r²SCAN+rVV10 predicts that Sc3Ir2 in I4/mmm has an energy of formation of -0.88 eV/atom.
r²SCAN predicts that GeS2 (germanium disulfide) in Fd-3m has an energy of formation of -0.24 eV/atom. Measurements on GeS2 (phase not stated) find a formation enthalpy of -125.4 kJ/mol (298 K).
r²SCAN predicts that AlCoFe2 in Pmmm has an energy of formation of -0.21 eV/atom.
HSE06+D3 predicts that Be(OH)2 in P212121 has an energy of formation of -1.79 eV/atom. In the lab, it shows a formation enthalpy of -902.5 kJ/mol (298 K).
r²SCAN+rVV10 predicts that AgAsO4 in C2/c has an energy of formation of -0.78 eV/atom.
r²SCAN+U predicts that VMn2O5 in C2/m has an energy of formation of -2.21 eV/atom.
HSE06+D3 gives ScSbS3 in P21/m an energy of formation of -1.21 eV/atom.
GGA-PBEsol gives HfSc2N3 in Immm an energy of formation of -2.10 eV/atom.
rev-vdW-DF2 predicts that hexagonal molybdenum ditelluride has an energy of formation of -0.25 eV/atom. Measurements on MoTe2 (P21/m) find a formation enthalpy of -84 kJ/mol (powder, 298.15 K, quoted from O'Hare and Hope).
r²SCAN gives Li3Cu2Al3 in R3m an energy of formation of -0.24 eV/atom.
r²SCAN+U predicts that Ni3Cd2O8 in C2/m has an energy of formation of -0.95 eV/atom.
HSE06+D3 predicts that ilmenite potassium metaantimonate has an energy of formation of -1.72 eV/atom.
HSE gives 4H-silicon carbide an energy of formation of -0.28 eV/atom. In experiments on SiC (P63mc), the formation enthalpy is -66.6 kJ/mol (4H).
HSE predicts that LaAsP4 in P21/m has an energy of formation of -0.66 eV/atom.
r²SCAN+rVV10 gives Y4TeS2 in R-3m an energy of formation of -1.76 eV/atom.
r²SCAN+rVV10 gives CdZn4Te4S in Imm2 an energy of formation of -0.59 eV/atom.
r²SCAN gives CoCe2Si2 in C2/m an energy of formation of -0.63 eV/atom.
r²SCAN gives Ga2CuAsS2 in I-4m2 an energy of formation of -0.59 eV/atom.
HSE gives Tl2Cu2ZrTe4 in C222 an energy of formation of -0.55 eV/atom.
r²SCAN+rVV10 gives hcp Sc in P63/mmc an energy of formation of 0.00 eV/atom.
r²SCAN predicts that CdZnSi2P4 in I-42m has an energy of formation of -0.26 eV/atom.
r²SCAN+rVV10 gives ScLa3O in Pm-3m an energy of formation of -1.25 eV/atom.
r²SCAN predicts that Sc2Ho3S7 in Cm has an energy of formation of -2.33 eV/atom.
r²SCAN+rVV10 predicts that W3Ba2O10 in C2/m has an energy of formation of -2.72 eV/atom.
r²SCAN predicts that Zn2BaSi2O7 in Cmcm has an energy of formation of -2.68 eV/atom.
r²SCAN+rVV10 gives AgPt5Ba12 in C2/m an energy of formation of -0.58 eV/atom.
r²SCAN predicts that ZrMoN in P4/nmm has an energy of formation of -1.27 eV/atom.
HSE gives CdNa4P2 in R-3m an energy of formation of -0.40 eV/atom.
HSE06+D3 predicts that BiSbS3 in Pnma has an energy of formation of -0.37 eV/atom.
r²SCAN predicts that Zn2Co in I41/amd has an energy of formation of -0.02 eV/atom.
r²SCAN+rVV10 gives Ca2Mg2CuP3 in P63/mmc an energy of formation of -1.07 eV/atom.
HSE gives chalcopyrite MgSiAs2 in I-42d an energy of formation of -0.39 eV/atom.